Crystal, Space group, Case, Functional, Remark, Result, measured
Pd1 Pt2 S4 Se1 Te1, P1, -, r2SCAN+D3(BJ), -, mass density 7.844 g/cm^3; nearest-neighbor distance averaged over all atoms 2.432 Å; length of lattice vector a 6.234 Å; unit-cell edge length b 6.235 Å; lattice parameter c 6.250 Å; average nearest-neighbor distance around Pt (CN = 6) 2.463 Å, -
NbMoRuC, P-6m2, -, GGA-PBEsol, -, elastic stiffness coefficient c33 495.7 GPa; elastic stiffness coefficient c44 83.71 GPa; VRH Poisson's ratio 0.313; longitudinal wave speed c_L in a polycrystal 6.734 km s⁻¹; transverse elastic wave velocity in the polycrystal 3.516 km s⁻¹; elastic-constant Debye temperature T_D 497.2 K, -
In2GaAl2N5, Cm, -, PET-MAD-S 1.6 (machine-learned potential), -, "shear modulus (VRH average) 93.39 GPa; Young's modulus (Voigt–Reuss–Hill average) 238.1 GPa; highest zone-center phonon frequency of the computed cell 745.7 cm⁻¹; excess enthalpy over a mechanical mixture of Imm2 Ga3Al2N5 and Imm2 In3Al2N5 10.08 meV per atom; VRH Poisson's ratio 0.275; theoretical Vickers hardness (H_v, empirical model) 14.10 GPa", -
TiPd7, Fm-3m, -, EAM (force field), -, lowest zone-center optical phonon frequency (negative if imaginary) 75.93 cm⁻¹, -
Mg1 P4 Si2 Zn1, Cm, -, vdW-DF2, -, ΔE_f -0.42 eV atom⁻¹, -
barium cobalt nickel phosphide BaCoNiP2, I-4m2, -, GGA-PBEsol, -, mean atomic volume 17.4 Å3/atom, -
TiAu3, Fmmm, -, PBEsol+DMFT, -, maximum long-time d-shell magnetic moment in the paramagnetic phase 0.385 μB; largest instantaneous d-shell magnetic moment 1.690 μB; quasiparticle mass enhancement factor m*/m_b 1.311, -
Ti2In intermetallic, Cmcm, biaxially strained by -0.75% in the (001) plane, GGA-PBEsol, -, lowest zone-center optical phonon frequency (negative if imaginary) 26.61 cm⁻¹, -
copper magnesium iodide Cu2MgI4, I-42m, -, HISS, -, electron effective mass 0.25 m_e, -
Al1 In3 P3 Sb1, Pm, uniaxially strained by +1.2% along [100], PET-MAD-S 1.6 (machine-learned potential), without LO-TO splitting, maximum zone-center phonon frequency (no LO-TO splitting) 410 cm⁻¹, -
Zr2CoNi intermetallic, P2_1/m, "+1% biaxial strain in (001), no Poisson relaxation", MACE-MPA-0 (machine-learned potential), -, "strain-induced change in total energy 2.881 meV per atom; average in-plane normal stress (+ tensile, − compressive) 2.701 GPa", -
silver indium sulfide AgIn5S8, P-42m, -, r²SCAN, -, electron effective mass 0.21 m_e, "AgIn5S8 (alloy, Fd-3m): electron mass = 0.2 m_e (fit to temperature-dependent Hall data)"
chromium carbide CrC2, P6_422, -, LDA, doubtful: it includes the strain energy of another functional's geometry, ΔE_f 1.13 eV atom⁻¹, -
As2 B3 Sb1, I-4m2, biaxially strained by -1% in the (001) plane, WC, -, calculated direct band gap 0.897 eV, -
magnesium beryllium zinc oxide MgBeZn2O4, I-42m, -, PBE0, -, calculated E_gap 4.68 eV, -
CoRuAg intermetallic, I4mm, -, TPSS, doubtful: it includes the strain energy of another functional's geometry, ΔE_f 0.38 eV atom⁻¹, -
LiMgPtBi intermetallic, F-43m, -, TM, -, mean atomic volume 18.0 Å3/atom, -
CuTiSn intermetallic, P6_3mc, -, LDA, -, mean atomic volume 15.8 Å3/atom, -
AlP (aluminum monophosphide), P4_2/mnm, biaxially strained by +1% in the (100) plane, r²SCAN, -, mean atomic volume 21.6 Å3/atom, -
vanadium telluride V3Te4, P6_3/m, -, GGA-PBEsol, -, calculated E_gap 0.00 eV, -
monoclinic hafnium molybdate, C2/c, uniaxially strained by +1.5% along [100], HSE06, -, maximum first-shell bond length around molybdenum 2.037 Å; mean transverse strain ε_trans -0.716 %, -
I2 O1 Sr2, Ibam, biaxially strained by +1% in the (100) plane, r²SCAN, -, mean atomic volume 32.3 Å3/atom, "unstrained I2 O1 Sr2 (Ibam): volume = 31.09 Å³/atom (173 K, diffraction)"
B1 Ca3 O3 Sb1, P6_3/mmc, -, SCAN+rVV10, -, mean atomic volume 18.1 Å3/atom, -
Ag2Au intermetallic, I4/mmm, biaxially strained by +2% in the (001) plane, MACE-MPA-0 (machine-learned potential), -, "strain-induced change in total energy 2.801 meV per atom; average in-plane normal stress (+ tensile, − compressive) 1.133 GPa", -